Computed values

compound, symmetry, system, functional, result, experiment
Fe7Ni, Im-3m, -, r2SCAN, formation energy -0.05 eV per atom, -
Cu2GaBSe4, I-4, -, "HSE06 with spin-orbit coupling where it matters, averaged at 300 K, over all directions", mean hole mass in HSE06 0.69 mₑ, -
Ni₂PtSi₄, "R3̄m, no. 166", (101̄1) facet, the study of adsorption in HSE06 (starting from r2SCAN's structures), adsorption energy of H by HSE06 -0.64 eV; adsorption energy of CH3 by HSE06 -0.34 eV; adsorption energy of H less that of CH3 by HSE06 -0.30 eV, -
"cubic cobalt(II,III) oxide", -, -, r2SCAN, shear modulus 90 GPa; Young's modulus 238 GPa, "shear modulus = 83.7 GPa (polycrystal, 295 K, resonant ultrasound spectroscopy), Young's modulus = 219 GPa (polycrystal, 295 K, resonant ultrasound spectroscopy)"
N₆Ta₃Y, "P2₁/m, no. 11", Na at an interstitial site, "the study of a defect (r2SCAN, against HSE06's band edges)", "defect's formation energy in mid-gap, under the growth that favours it 3.78 eV; interstitial's formation energy in mid-gap, from its element 2.71 eV", -
δ-AuSn, "P6₃/mmc, no. 194", -, r2SCAN, shear modulus 23 GPa; Young's modulus 64 GPa, "Young's modulus = 71 GPa (δ, polycrystal, resonance)"
periclase (magnesium oxide), -, "gap: G0W0, wavelength: 589, thickness: 500", "r2SCAN with independent particles and G0W0's gap, at long wavelengths", long-wave refractive index by independent particles 1.63; long-wave birefringence by independent particles 0.000, "refractive index = 1.74 (periclase, visible light)"
AuIn₂Ni, "P3̄m1, no. 164", "(022̄1) facet, non-spin-polarized", RPBE, surface energy 0.65 J/m², -